DFT results

A sheet of HfSSe (Cm) (2-layer stack) was studied in PBE0@PBE, where its calculated minimum direct band gap equals 2.520 eV.
Within HSE06@PBE, the (100) surface of SnGeO4 (Cmmm) (12.9 Å film) is found to have a calculated minimum direct band gap of 2.373 eV.
hafnium titanate (100) (I$\bar{4}$m2) (t$_{film}$ = 7.8 Å) was studied in HSE03, where its calculated minimum direct band gap equals 4.626 eV.
BaLa$_{2}$Cl$_{8}$ (100) (C2/m) (t$_{film}$ = 4.2 Å) was studied in PBE+D3(BJ), where its calculated minimum direct band gap equals 3.801 eV.
Within GGA-PBE, Al$_{2}$GaB$_{3}$N$_{3}$P$_{3}$ (10$\bar{1}$0) (P31m) (t$_{film}$ = 14.3 Å) is found to have a calculated minimum direct band gap of 1.319 eV.
In experiments on bulk YN (Fm-3m), the smallest direct gap is 1.45 eV (powder, optical absorption edge). The (001) surface of YN (Fm-3m) (14.5 Å film) was studied in GGA-PBE (remark: doubtful: the gap is so narrow that the bands may be crossed or inverted), where its calculated minimum direct band gap equals 0.105 eV.
Experimentally, bulk SiO2 (P42/mnm) has an optical gap of 8.75 eV (single crystal, 290 K, optical absorption threshold). silica (100) (Pna2$_{1}$) (t$_{film}$ = 5.1 Å) was studied in LDA, where its calculated minimum direct band gap equals 5.833 eV.
Within GGA-PBEsol, Mg$_{4}$InSb (11$\bar{2}$0) (R$\bar{3}$m) (t$_{film}$ = 4.8 Å) is found to have a calculated minimum direct band gap of 0.515 eV.
Within HSE06@PBE, ilmenite magnesium metastannate is found to have a calculated minimum direct band gap of 4.562 eV.
Within GGA-PBE, Na2LiGa3S3Se3 (P31m) is found to have a calculated minimum direct band gap of 1.322 eV.
Within HSE06@PBE, Ge$_{5}$S$_{2}$Te$_{3}$ (010) (Cm) (t$_{film}$ = 8.0 Å) is found to have a calculated minimum direct band gap of 1.253 eV.
Within HSE, a (010) film of CdAs (~8 Å thick, outermost As replaced by Bi) is found to have a calculated minimum direct band gap of 0.816 eV.